{"formula": "Y2Sc2InN5", "sg": "I4mm", "case": "under biaxial strain of -2% in the (001) plane", "xc": "PBE", "volume [Å³ per atom]": 13.1}
{"formula": "lead(II) oxide", "sg": "Pmn21", "case": "under biaxial strain of -0.75% in the (010) plane", "xc": "LDA", "remark": "doubtful", "volume [Å³ per atom]": 17.4, "measured": "unstrained PbO (P4/nmm): volume = 19.83 Å³/atom (295 K, diffraction)"}